{"compound": "InSnSbO6", "space_group": "P312", "method": "r²SCAN", "average volume per atom [Å³ per atom]": 12.2}
{"compound": "NaH", "space_group": "P63/mmc", "method": "r²SCAN", "average volume per atom [Å³ per atom]": 16.5, "lab value": "NaH (Fm-3m): volume 14.53 Å³/atom (diffraction)"}
{"compound": "NbZn2Ga", "space_group": "P42/mmc", "method": "r²SCAN", "average volume per atom [Å³ per atom]": 14.9}
{"compound": "monoclinic ZrO2", "space_group": "P21/c", "method": "r2SCAN+rVV10", "average volume per atom [Å³ per atom]": 11.7, "lab value": "volume 11.73 Å³/atom (298 K, diffraction)"}
{"compound": "LaB2C6", "space_group": "Amm2", "method": "r²SCAN", "average volume per atom [Å³ per atom]": 12.0}
{"compound": "Ta3AlC2", "space_group": "P63/mmc", "method": "r²SCAN", "average volume per atom [Å³ per atom]": 13.2, "lab value": "volume 13.32 Å³/atom (293 K, diffraction)"}
{"compound": "KSi2N3", "space_group": "P21/c", "method": "HSE", "average volume per atom [Å³ per atom]": 11.8}
{"compound": "NaBe2(BO3)F2", "space_group": "R-3c", "method": "r2SCAN+rVV10", "average volume per atom [Å³ per atom]": 9.4, "lab value": "NaBe2(BO3)F2 (C2): volume 10.66 Å³/atom (diffraction)"}
{"compound": "La2Au2Cd", "space_group": "P4/mbm", "method": "r²SCAN", "average volume per atom [Å³ per atom]": 26.7}
{"compound": "NaTiO(PO4)", "space_group": "Cc", "method": "PBE0", "average volume per atom [Å³ per atom]": 11.3}
{"compound": "YZn2Ge2", "space_group": "P-3m1", "method": "r²SCAN", "average volume per atom [Å³ per atom]": 20.2}
{"compound": "Rb3H2(OH)", "space_group": "Pm", "method": "r2SCAN+rVV10", "average volume per atom [Å³ per atom]": 21.1}
{"compound": "LiCd2Ge", "space_group": "Fm-3m", "method": "r²SCAN", "average volume per atom [Å³ per atom]": 19.7}
{"compound": "SiCH2Br2", "space_group": "Ima2", "method": "r2SCAN+rVV10", "average volume per atom [Å³ per atom]": 18.7}
{"compound": "SrO2", "space_group": "Immm", "method": "r2SCAN+rVV10", "average volume per atom [Å³ per atom]": 15.0, "lab value": "SrO2 (I4/mmm): volume 13.76 Å³/atom (diffraction)"}
{"compound": "TaOICl", "space_group": "C2/m", "method": "r2SCAN+rVV10", "average volume per atom [Å³ per atom]": 23.9}